MoAlSb in I4mm
functional: r2SCAN+SOC
DOS within ~0.4 eV of E$_{F}$: 0.130 states/eV per atom

beryllium zinc mercury sulfide (Be$_{2}$ZnHgS$_{4}$) in P$\bar{4}$2m, tetragonal, -0.5% isotropic strain within the (001) plane
functional: r2SCAN meta-GGA
unit-cell parameter a: 5.172 Å
lattice parameter c: 5.425 Å
density: 4.718 g/cm3
mean nearest-neighbour distance: 2.219 Å
minimum distance from Zn to its nearest neighbors: 2.347 Å
longest Zn–X distance (X = first-shell neighbor): 2.347 Å

SiGe$_{2}$P$_{3}$ in P$\bar{1}$, triclinic
functional: rVV10
ΔH$_{f}$: 0.0 eV atom⁻¹

Cs$_{4}$KCuO$_{2}$Te in P4/mmm, tetragonal, lattice parameters set to Cs$_{4}$KCuO$_{2}$Se values
functional: DFT (PBEsol)
remark: doubtful
average ε$_{∞}$: 3.867
polarization-averaged long-wavelength refractive index: 1.966

Nb-Co-Cu compound NbCo$_{2}$Cu in Fm$\bar{3}$m, cubic, +0.75% isotropic strain within the (001) plane
functional: mBEEF
DOS within ~0.2 eV of E$_{F}$: 0.330 states/eV per atom
average Fermi velocity: 3.204 10⁵ m/s
E$_{strain}$: 0.548 meV/atom
⟨σ$_{∥}$⟩ (tension positive): 1.149 GPa

Pt-Pd compound Pt$_{3}$Pd in I4/mmm, tetragonal, +3% isotropic strain within the (001) plane
functional: LDA (VWN)
calculated band gap E$_{g}$: 0.0 eV

K$_{3}$RbGe$_{2}$As$_{4}$ in Cm, monoclinic, +2% strain applied along the [100] axis
functional: MACE-MPA-0+D3(BJ) (machine-learned potential)
average volume per atom: 31 Å³/atom

SrZnO2 in P3121
functional: DFT (PBEsol)
hole effective mass (harmonic mean over directions): 2.769 m₀
G$_{VRH}$: 30.51 GPa
aggregate Young's modulus Y (VRH): 83.14 GPa
elastic stiffness c11: 148.5 GPa
elastic stiffness c12: 94.52 GPa
elastic stiffness c13: 73.89 GPa

tantalum zirconium nitride (Ta$_{2}$ZrN$_{3}$) in Ima2, orthorhombic
functional: OFR2
remark: doubtful: it includes the strain energy of another functional's geometry
ΔH$_{f}$: -1.5 eV atom⁻¹

vanadium manganese fluoride (VMnF$_{6}$) in R$\bar{3}$, rhombohedral
functional: r2SCAN meta-GGA
remark: not the ground state
average volume per atom: 13 Å³/atom

ordered Sr$_{2}$Zn$_{0.5}$Cd$_{0.5}$ in Cmmm, orthorhombic
functional: HSE06 hybrid DFT
average volume per atom: 40 Å³/atom

cesium rubidium gold phosphide (Cs$_{3}$RbAu$_{2}$P$_{2}$) in Pm, monoclinic, +3% isotropic strain within the (001) plane
functional: r2SCAN+SOC
E$_{strain}$: 2.673 meV/atom
⟨σ$_{∥}$⟩ (tension positive): 0.380 GPa

AgAl$_{3}$As$_{2}$Se$_{2}$ in P$\bar{4}$m2, tetragonal
functional: PET-OMAD-S (machine-learned potential)
lowest optical phonon frequency at Γ (imaginary shown as negative): 45.59 cm-1
Tr(κ$_{L}$)/3 at 300 K: 3.310 W/mK
κ$_{L}$ (⊥ c, 300 K): 4.346 W/mK
c-axis lattice thermal conductivity at 300 K: 1.238 W/mK
direction-averaged lattice contribution to the thermal conductivity at 300 K with every element isotopically pure: 3.335 W/mK

Cu-Ag-Sn compound CuAg$_{2}$Sn in I4/mmm, tetragonal
functional: DFT-LDA
ΔH$_{f}$: 0.0 eV atom⁻¹

hexagonal lithium peroxide in P6$_{3}$/mmc, hexagonal, +2% isotropic strain within the (11$\bar{2}$0) plane
functional: DFT (PBEsol)
average volume per atom: 8 Å³/atom
experiment: unstrained LiO (P63/mmc): volume = 8.47 Å³/atom (diffraction)

In$_{6}$N$_{3}$PAs$_{2}$ in P31m, trigonal
functional: r2SCAN meta-GGA
unit-cell parameter a: 6.713 Å
lattice parameter c: 6.491 Å
density: 5.977 g/cm3
mean nearest-neighbour distance: 2.290 Å
minimum distance from N to its nearest neighbors: 2.169 Å
longest N–X distance (X = first-shell neighbor): 2.310 Å